First-principles data

| Compound | Space group | Case | Method | Remark | Result | lab value |
|---|---|---|---|---|---|---|
| AgNbO3 | R3c, No. 161 | - | HSE06@PBE | - | theoretical bandgap 3.80 eV | AgNbO3 (phase not stated): band gap = 2.86 eV |
| SrCo2As2 | I4/mmm, No. 139 | under +4.5% shear between [001] and [110] | MACE-MPA-0 (machine-learned potential) | - | E_strain 3.420 meV/atom; σ_shear 1.336 GPa | - |
| V2S2O11 | C2/c, No. 15 | - | DFT-r2SCAN | - | net magnetic moment μ 0.00 Bohr magnetons per atom | - |
| Mo3Ag | P2/m, No. 10 | - | EAM (force field) | - | isotropic shear modulus μ (Hill approximation) 91.09 GPa; isotropic Young's modulus in the Voigt–Reuss–Hill (VRH) scheme 236.9 GPa | - |
| In3AlGa2As6 | P31m | - | DFT (LDA) | - | theoretical bandgap 0.00 eV | - |
| ordered MoS0.25Se1.75 | Cm, No. 8 | [010] axis strained by +1.6%, remaining dimensions unchanged | DFT (LDA) | - | theoretical lowest direct band-gap energy E_dir 1.166 eV | - |
| InBi | F-43m, No. 216 | - | DFT (LDA) | - | formation energy per atom 0.04 eV per atom | - |
| cubic RbGeI3 | - | - | DFT-PBEsol | - | incompressibility 21 GPa | - |
| SrPbTi2O6 | P4/mmm, No. 123 | biaxially strained by +0.75% in the (001) plane | DFT-PBE | - | theoretical lowest direct band-gap energy E_dir 1.958 eV | - |
| CsPbBr2Cl | P4/mmm, No. 123 | biaxially strained by -1% in the (110) plane | DFT (LDA) | - | mean atomic volume 36.6 A^3/atom | - |
| KBBF (KBe2BO3F2) | R32, No. 155 | biaxially strained by -2.25% in the (0001) plane | DFT-PBE | - | mean atomic volume 12.2 A^3/atom | unstrained KBe2BO3F2 (R32): volume = 11.78 Å³/atom (diffraction) |
| ordered AuTe0.125S0.375Se0.5 | P3m1, No. 156 | - | PBE+D3(BJ) | - | mean atomic volume 24.0 A^3/atom | - |
| HfSnO4 | R-3m | at 8 GPa | DFT-r2SCAN | - | ρ 9.552 g cm⁻³; avg. NN distance r_NN 2.155 Å; d_min(Sn–any atom) 2.156 Å | - |
| MgBrI | P3m1, No. 156 | uniaxially strained by -1.6% along [11-20] | GLLB-SC | - | theoretical lowest direct band-gap energy E_dir 5.551 eV | - |
| Mg3Sb2As2P2 | Cmm2 | +1% uniaxial strain along [010] | DFT-r2SCAN | - | density of states N(E) averaged over approximately E_F ± 0.2 eV 0.224 states/eV per atom; E_strain 0.238 meV/atom; uniaxial stress (+ tensile, − compressive) 0.351 GPa | - |
| Li2AgGe | R-3m, No. 166 | at 1.5 GPa | DFT-PBE | - | a 4.440 Å; unit cell dimension c 42.68 Å; ρ 5.315 g cm⁻³; avg. NN distance r_NN 2.622 Å; minimum first-shell distance around Li 2.619 Å; longest center-to-vertex distance in the Li coordination polyhedron 3.249 Å | Li2AgGe (R-3m) at ambient pressure: a = 4.442, c = 42.71 Å (150 K, diffraction) |
| Ga5InN6 | P3m1, No. 156 | biaxially strained by -1% in the (0001) plane | HSE06@PBE | - | theoretical bandgap 1.92 eV | - |
| PbHgTe2 | P3m1, No. 156 | - | GW (G0W0 from PBE) | - | theoretical bandgap 0.63 eV | - |
| 15R-SiC | R3m | - | DFT-PBEsol | - | mean atomic volume 10.6 A^3/atom | SiC (P3m1): volume = 10.35 Å³/atom (diffraction) |
| SrAl2TiO6 | P4/mmm, No. 123 | - | r²SCAN+rVV10 | - | CBM effective mass 0.97 m_e | - |
| Nb2CAs MAX phase | - | biaxially strained by +1.2% in the (0001) plane | WC | - | density of states N(E) averaged over approximately E_F ± 0.2 eV 0.332 states/eV per atom | - |
| HfMo2N3 | C2/m | C2/m order with 50% unlike pairs | DFT-r2SCAN | - | density of states N(E) averaged over approximately E_F ± 0.4 eV 0.278 states/eV per atom; total energy minus that of the C2/m configuration in which 33% of pairs are unlike -41.11 meV/atom | - |
| CsW2S6 | Fd-3m, No. 227 | - | LAK | - | density of states N(E) averaged over approximately E_F ± 0.4 eV 0.452 states/eV per atom | - |
| NaSbO2 | P4mm, No. 99 | biaxially strained by +1% in the (110) plane | DFT-PBEsol | doubtful | average high-frequency dielectric constant 6.762; direction-averaged n(0) 2.600 | - |
| Ba2TiMoO6 | P4/mmm, No. 123 | uniaxially strained by -2.4% along [110] | DFT-PBEsol | - | a 3.955 Å; unit cell dimension c 8.111 Å; ρ 6.738 g cm⁻³; avg. NN distance r_NN 2.139 Å; minimum first-shell distance around Ti 1.977 Å; longest center-to-vertex distance in the Ti coordination polyhedron 2.011 Å | - |
| MoB2 | P63/mmc, No. 194 | biaxially strained by +3% in the (11-20) plane | DFT-PBEsol | - | mean atomic volume 9.8 A^3/atom | unstrained MoB2 (P6/mmm): volume = 8.14 Å³/atom (diffraction) |
| NbP | P-6m2, No. 187 | - | DFT-r2SCAN | - | density of states N(E) averaged over approximately E_F ± 0.2 eV 0.205 states/eV per atom | - |
| 1T-IrTe2 | - | - | DFT-PBEsol | - | ρλ product along [001] 18.88 10⁻¹⁶ Ω m² | - |
| La | Im-3m, No. 229 | at 4 GPa | DFT (LDA) | - | density of states N(E) averaged over approximately E_F ± 0.2 eV 2.637 states/eV per atom; avg. Fermi velocity v_F 3.571 10⁵ m/s | - |
| ordered CdTe0.75Se0.25 | P-43m, No. 215 | biaxially strained by +0.5% in the (111) plane | SevenNet-l3i5 (machine-learned potential) | - | E_strain 0.346 meV/atom; mean in-plane stress (negative in compression) 0.318 GPa | - |
| ordered Mg0.5Cd0.25Zn0.25O | P3m1, No. 156 | +2% (11-20) biaxial strain, out-of-plane dimension fixed | SCAN | - | theoretical lowest direct band-gap energy E_dir 1.297 eV | - |
| CuGe4Se3Te2 | R3m, No. 160 | - | DFT-PBEsol | - | density of states N(E) averaged over approximately E_F ± 0.2 eV 0.436 states/eV per atom | - |